LiYAl₂ (Fm3̄m) by DFT (r2SCAN) → total magnetic moment per atom 0.00 Bohr magnetons per atom
MoSeS (R3m), temperature: 300, bands: hse06, carriers: holes, doping: 19 by derived from HSE06+D3 and from r2SCAN's bands fitted to HSE06's (with spin-orbit coupling) → calculated SOC-corrected band gap 1.09 eV; vs measured: MoSeS (Janus 1H monolayer, P3m1): optical gap 1.75 eV (monolayer, 77 K, photoluminescence)